The (100) face of GeSi3TaTi in C2, No. 5 (film thickness 6.4 Å) was studied in PET-OMAD-S (machine-learned potential), where its E_surf equals 2.06 J m-2. BeF6Zn2 in C222, No. 21 was studied in SevenNet-l3i5+D3(BJ) (machine-learned potential), where its formation energy from the elements equals -2.53 eV/atom. A neutral vacancy on the platinum sublattice (VPt) (site 1 of 3) in Pt3Si4Ti in Pm, No. 6 (32-atom host supercell) was studied in r2SCAN, where its average outward displacement of the defect's nearest neighbors equals -0.085 Å and its maximum displacement of a host atom from its unrelaxed position equals 0.252 Å. Within r2SCAN, a film, in (001) orientation, of Ni2Pt (~12 Å slab cut parallel to {110} of the cubic parent structure, with Cu occupying the outermost Ni sites) is found to have a work function Φ of 4.43 eV. Al substituting for Sn in CdZnSnGeO6 in R3 (1 in 4) was studied in PBE+D3(BJ) (remark: doubtful), where its net μ_spin per cell equals 0.000 Bohr magnetons and its highest spin magnetic moment among all atomic sites equals 0.000 Bohr magnetons. Within LDA, a silicon-on-phosphorus substitution (SiP) (site 2 of 2) in Lu4P2S3 in P-6m2, No. 187 (site fraction 1/6) (remark: doubtful: it includes the strain energy of another functional's geometry) is found to have a ΔE_sub of 1.64 eV. Within MS2, In substituting for Si in TiVSiGe in Pmm2 (25% In) is found to have a density of electronic states g(E) within roughly 0.4 eV on either side of the Fermi level of 0.701 states/eV per atom. Within WC, the (100) face of CoFe in Cmmm, No. 65 (film thickness 4.2 Å) is found to have a magnetic moment of 2.30 Bohr magnetons per atom. In2SeS in Cm was studied in PBE+D3(BJ), where its mean atomic volume equals 27.8 Å³/atom. Within vdW-DF2, AlN in Fm-3m is found to have an isotropic shear modulus μ (Hill approximation) of 179.5 GPa, an aggregate Young's modulus Y (VRH) of 418.9 GPa, an elastic stiffness coefficient c11 of 325.8 GPa, an elastic stiffness coefficient c12 of 151.4 GPa, an elastic stiffness coefficient c44 of 289.9 GPa and a ν_VRH of 0.167. When AlN (P63mc) is measured, the shear modulus is 130 GPa, the Young's modulus is 320 GPa (295 K, ultrasonic pulse-echo overlap) and the Poisson's ratio is 0.24 (ceramic, 298 K, hot-pressed). The (11-20) surface of GaAl2PAs2 in P3m1 (7.9 Å film) was studied in PBEsol, where its calculated electronic band gap equals 1.06 eV. A neutral vacancy on the boron sublattice (VB) (next to 2 B, 3 Fe and 4 Ni) in B2FeNi in Pmn2_1, No. 31 (32-atom host supercell) was studied in PBE, where its density of electronic states g(E) within roughly 0.4 eV on either side of the Fermi level equals 0.532 states/eV per atom, its spin polarization near the Fermi level equals -24.76 %, its net μ_spin per cell equals 2.898 Bohr magnetons and its highest spin magnetic moment among all atomic sites equals 1.140 Bohr magnetons. Within PBEsol, an aluminum-on-silicon substitution (AlSi) in ordered Ge2.5Si0.5C in R3m, No. 160 (site fraction 1/4) is found to have a lattice constant a of 3.563 Å, a unit-cell edge length c of 36.53 Å, an average nearest-neighbor distance at the 4-coordinate dopant site of 2.356 Å and a lattice volume change on a per-atom basis of 0.015 %. Within SCC-DFTB (tight binding), the (110) face of silver in Fm-3m, No. 225 (film thickness 7.2 Å) is found to have a calculated electronic band gap of 0.00 eV. Experiment gives bulk Ag (Fm-3m) a band gap of 0 eV (a metal, no gap). An isolated sheet of lead(II) iodide was studied in LDA, where its conduction band minimum below the vacuum level equals 3.80 eV. Within PBE, Ag9AuBiIn in Amm2, No. 38 is found to have a density of electronic states g(E) within roughly 0.4 eV on either side of the Fermi level of 0.289 states/eV per atom. Within r2SCAN+D3(BJ), CdGaInS4 in Ama2, No. 40 is found to have a hole effective mass (harmonic mean over directions) of 0.720 m_e. InMo in Pm-3m was studied in LDA (remark: doubtful: it includes the strain energy of another functional's geometry), where its ΔH_mix from the Im-3m end members Mo and In equals 509.7 meV atom⁻¹. K3NaO8SeTe in P3m1, No. 156 was studied in MACE-MPA-0 (machine-learned potential), where its mean atomic volume equals 17.8 Å³/atom. Within r2SCAN, a sheet of Fe3NiS4 (remark: doubtful) is found to have a calculated electronic band gap of 0.00 eV. The (100) face of α-tungsten(VI) oxide in P4/ncc, No. 130 (film thickness 13.1 Å) was studied in r2SCAN+rVV10, where its conduction band minimum below the vacuum level equals 7.54 eV. Experimentally, WO3 (P21/c) has an electron affinity of 6.4 eV. Within RPBE, the (010) face of CN2Ta3 in Amm2, No. 38 (film thickness 18.4 Å) (remark: doubtful: it includes the strain energy of another functional's geometry) is found to have an E_surf of 2.95 J m-2. TiVGeSi3 in C2 was studied in AM05, where its density of electronic states g(E) within roughly 0.2 eV on either side of the Fermi level equals 0.338 states/eV per atom. ordered AlP0.5As0.5 in R3m, No. 160 was studied in MACE-MPA-0 (machine-learned potential), where its elastic stiffness coefficient c44 equals 34.74 GPa. Within SevenNet-l3i5+D3(BJ) (machine-learned potential), a neutral Cd vacancy (site 4 of 4) in Cd2ZnSe2Te in Cm (36-atom cell, from the pure elements) is found to have an E_form of 1.82 eV. The (110) face of ordered Ge0.5Si0.5O2 in C222_1, No. 20 (film thickness 15.0 Å) was studied in WC (remark: doubtful: it includes the strain energy of another functional's geometry), where its E_surf equals 1.00 J m-2. An isolated sheet of Ga6SSe2Te3 was studied in PBEsol (remark: doubtful), where its VBM depth below vacuum equals 5.57 eV. Within PBEsol, the (010) face of N3NbTiZr in Imm2, No. 44 (film thickness 8.8 Å) is found to have a work function Φ of 2.71 eV. Within r2SCAN+rVV10, Ge4Pd3Pt in Pm, No. 6 (remark: doubtful: it includes the strain energy of another functional's geometry) is found to have a ΔE_mix vs. Pnma PtGe and Pnma PdGe of -8.675 meV atom⁻¹. Within PET-OMAD-S (machine-learned potential), C2GaV in P6_3mc, No. 186 is found to have a frequency of the lowest Γ-point optical mode (negative values denote imaginary frequencies) of 83.81 cm⁻¹. Within SevenNet-l3i5 (machine-learned potential), a neutral O vacancy (next to 2 Si) in TiSi2O6 in C222 (36-atom cell, from the pure elements) is found to have an E_form of 5.72 eV. Within PBE, the (010) surface of CaTi2O5 in Pmmn (11.8 Å film) is found to have a VBM depth below vacuum of 6.69 eV.